First-principles data

According to r2SCAN+rVV10, a sheet of GeBi2Te4 (space group R-3m) (1 layer) has a theoretical smallest valence-to-conduction band gap at the same k-point of 1.350 eV. Experiment gives bulk GeBi2Te4 (R-3m) a band gap of 0.18 eV. At the PBEsol level, the (11-20) face of Na2LiSbO4 (space group P-6m2) (3.6 Å film) shows a theoretical smallest valence-to-conduction band gap at the same k-point of 0.174 eV. According to PBEsol, chalcopyrite lithium indium telluride has a theoretical smallest valence-to-conduction band gap at the same k-point of 1.333 eV. In experiments on it, the band gap is 1.5 eV (tetragonal, direct). At the GLLB-SC level, Ge2STe (space group Cm) shows a theoretical smallest valence-to-conduction band gap at the same k-point of 1.196 eV. At the HSE06@PBE level, the gallium aluminum arsenide Ga2AlAs3 (space group Imm2) shows a theoretical smallest valence-to-conduction band gap at the same k-point of 1.620 eV. At the rev-vdW-DF2 level, a free-standing 2D crystal of antimonselite (antimony selenide) (1 layer) shows a theoretical smallest valence-to-conduction band gap at the same k-point of 0.856 eV. When bulk Sb2Se3 (Pnma) is measured, the smallest direct gap is 1.22 eV. At the PBEsol level, the (100) face of alpha-magnesium hydride (11.2 Å film) shows a theoretical smallest valence-to-conduction band gap at the same k-point of 3.386 eV. At the LDA level, the (111) face of calcium fluoride (space group Fm-3m) (12.7 Å film) shows a theoretical smallest valence-to-conduction band gap at the same k-point of 6.768 eV. In the lab, bulk CaF2 (Fm-3m) shows a smallest direct gap of 12.1 eV (far-UV reflectance). At the PBE0@PBE level, the (11-20) face of gallium aluminum antimonide GaAlSb2 (space group P3m1) (11.0 Å film) shows a theoretical smallest valence-to-conduction band gap at the same k-point of 2.160 eV. According to PBE0@PBE, the (110) face of Ga2SeS (space group Pmn21) (10.4 Å film) has a theoretical smallest valence-to-conduction band gap at the same k-point of 2.897 eV. At the PBE+D3(BJ) level, the (11-20) face of Si2GeSn (space group R3m) (8.3 Å film, hydrogen-capped) shows a theoretical smallest valence-to-conduction band gap at the same k-point of 1.222 eV. At the PBE level, the (001) face of rock-salt sodium fluoride (4.5 Å film) shows a theoretical smallest valence-to-conduction band gap at the same k-point of 5.660 eV. Experiment gives bulk NaF (Fm-3m) a band gap of 11.5 eV (approximate). According to PBE+D3, the (11-20) face of indium sulfide (space group R-3) (12.9 Å film) has a theoretical smallest valence-to-conduction band gap at the same k-point of 1.161 eV. Experiment gives bulk In2S3 (β, I41/amd) a smallest direct gap of 2.03 eV (300 K, optical). At the HSE06@PBE level, a free-standing 2D crystal of arsenic nitride (space group Cmc21) (3 layers) shows a theoretical smallest valence-to-conduction band gap at the same k-point of 2.619 eV. At the LAK level, rock-salt scandium nitride shows a theoretical smallest valence-to-conduction band gap at the same k-point of 1.520 eV. In experiments on it, the smallest direct gap is 2.1 eV (rock-salt). At the LDA level, a (001)-oriented slab of silver chloride (about 11 Å thick, with Cu for the outermost Ag) shows a theoretical smallest valence-to-conduction band gap at the same k-point of 0.845 eV. At the GLLB-SC level, InAlO3 (space group R3c) shows a theoretical smallest valence-to-conduction band gap at the same k-point of 4.624 eV. According to r2SCAN+rVV10, the (110) face of aluminum nitride (space group F-43m) (6.2 Å film) has a theoretical smallest valence-to-conduction band gap at the same k-point of 3.201 eV. When AlN (F-43m) is measured, the smallest direct gap is 5.93 eV (film, spectroscopic ellipsometry). According to HSE06@PBE, the (10-10) surface of wurtzite MgS (space group P63mc) (3.5 Å film) has a theoretical smallest valence-to-conduction band gap at the same k-point of 4.784 eV. According to r2SCAN+rVV10, α-ytterbium dihydride (remark: 4f levels left out) has a theoretical smallest valence-to-conduction band gap at the same k-point of 4.429 eV. According to PBEsol, the (11-20) face of sodium lithium sulfide Na3LiS4 (space group P-6m2) (6.5 Å film) has a theoretical smallest valence-to-conduction band gap at the same k-point of 1.217 eV. At the PBE level, the (100) surface of Sc3Al2N5 (space group C2/m) (8.8 Å film) shows a theoretical smallest valence-to-conduction band gap at the same k-point of 0.955 eV. According to B3LYP, the (100) face of hafnium titanate (space group C2/m) (6.1 Å film) has a theoretical smallest valence-to-conduction band gap at the same k-point of 3.755 eV. At the HSE03 level, the (001) face of germanium (13.0 Å film, hydrogen-capped) shows a theoretical smallest valence-to-conduction band gap at the same k-point of 1.226 eV. At the rev-vdW-DF2 level, Al3InAsSb3 (space group R3m) shows a theoretical smallest valence-to-conduction band gap at the same k-point of 0.757 eV. At the PBE level, marcasite-type osmium diphosphide (space group Pnnm) shows a theoretical smallest valence-to-conduction band gap at the same k-point of 1.042 eV. According to r²SCAN, the (001) surface of CdCl2 (space group Pnnm) (5.8 Å film) has a theoretical smallest valence-to-conduction band gap at the same k-point of 3.208 eV. Experimentally, bulk CdCl2 (R-3m) has a band gap of 6.4 eV (single crystal, near-normal-incidence reflectance). At the r²SCAN level, the (100) face of theta-alumina (17.4 Å film) shows a theoretical smallest valence-to-conduction band gap at the same k-point of 5.184 eV. Measurements on bulk Al2O3 (α (sapphire), R-3c) find a band gap of 8.8 eV. According to HSE06@PBE, aluminum bromide (space group C2/m) has a theoretical smallest valence-to-conduction band gap at the same k-point of 4.862 eV. At the PBE0@PBE level, the (110) surface of zinc-blende ZnS (space group F-43m) (11.4 Å film) shows a theoretical smallest valence-to-conduction band gap at the same k-point of 4.324 eV. Experimentally, bulk ZnS (cubic, F-43m) has a band gap of 3.68 eV (298 K). According to LDA, the (100) face of CaFe2PAs (space group I4mm) (3.9 Å film) (remark: doubtful: the gap is so narrow that the bands may be crossed or inverted) has a theoretical smallest valence-to-conduction band gap at the same k-point of 0.092 eV. According to PBE0@PBE, the (001) face of KSbS2 (space group C2/c) (11.7 Å film) has a theoretical smallest valence-to-conduction band gap at the same k-point of 2.826 eV. When bulk KSbS2 (C2/c) is measured, the band gap is 1.67 eV (polycrystal, 300 K, database entry flagged as not calculated).